First-principles data

RuFe2AlC (space group P4/mmm) by PBEsol -> ρ 7.514 g cm⁻³, mean nearest-neighbour (NN) spacing 2.047 angstrom, unit cell dimension a 3.734 angstrom, unit-cell edge length c 3.990 angstrom, mean distance between the iron site and the 2 closest atoms 1.867 angstrom
TiPt2Al5 (space group I4/mmm, no. 139) by vdW-DF-C09 -> V/N 15.2 Å³ per atom
SrCaS4 (space group P4/nbm) by PET-OMAD-S (machine-learned potential) -> softest optical mode frequency at q = 0 (negative if unstable) 68.24 cm-1
Mg2HgO3 (space group P2/m, no. 10) by r²SCAN -> absorption edge at α = 10 μm⁻¹ 2.553 eV, 589 nm reflectivity 18.31 %, refractive index n (λ = 589 nm) 2.457, extinction coefficient k at 589 nm 0.283, refractive index n (λ = 193 nm) 1.593, extinction coefficient k at 193 nm 0.852
Cu2GaVS4 (space group I-4, no. 82) by PBEsol+DMFT -> largest long-lived d-shell local moment in the paramagnetic state 2.068 Bohr magnetons, maximum short-time (τ = 0) d-shell moment 2.378 Bohr magnetons
Cd2Hg2STe3 (space group P3m1) by MACE-MPA-0+D3(BJ) (machine-learned potential) -> V/N 32.9 Å³ per atom
C6H13ClN2 (space group Cmc21, no. 36), at p = 2 GPa by TASK (remark: doubtful) -> hole effective mass m_h* harmonically averaged over directions 6.181 mₑ
RuPt4NiAl4 (space group Amm2, no. 38) by PET-OMat-S (machine-learned potential) -> softest optical mode frequency at q = 0 (negative if unstable) 48.97 cm-1
C14H12N2O4 (space group P-1), at 1.5 GPa by PET-OMAD-S+D3(BJ) (machine-learned potential) -> V/N 8.0 Å³ per atom; vs measured: C14H12N2O4 (P-1) at ambient pressure: volume = 9.58 Å³/atom (150 K, diffraction)
MgLi2PbS4 (space group I-42m, no. 121) by PBEsol+D3(BJ) -> hole effective mass m_h* harmonically averaged over directions 0.578 mₑ, G_Hill 13.60 GPa, isotropic Young's modulus in the Voigt–Reuss–Hill (VRH) scheme 36.76 GPa, elastic stiffness constant C11 55.42 GPa, elastic stiffness constant C12 42.41 GPa
InGa7Se5S3 (space group P3m1), -1.5% biaxial strain in the (0001) plane by PET-MAD-S 1.6+D3(BJ) (machine-learned potential) -> E_strain 4.341 meV per atom, mean in-plane stress (negative in compression) -2.011 GPa
Sn3Se4 (space group P21/c) by MS0 -> mean density of states in a window of roughly ±0.4 eV centred on E_F 0.277 states/eV per atom
RbLiGeF6 (space group P312) by PBEsol -> ΔE_f -2.78 eV atom⁻¹
Rh2Pt7 (space group Fmmm, no. 69) by SCAN+rVV10 -> mean density of states in a window of roughly ±0.2 eV centred on E_F 1.756 states/eV per atom
MnFe3Co3Pt (space group Pmm2, no. 25) by PBEsol -> V/N 11.6 Å³ per atom
LiMnBiO (space group Pmma, no. 51) by r²SCAN -> highest spin magnetic moment among all atomic sites 3.449 Bohr magnetons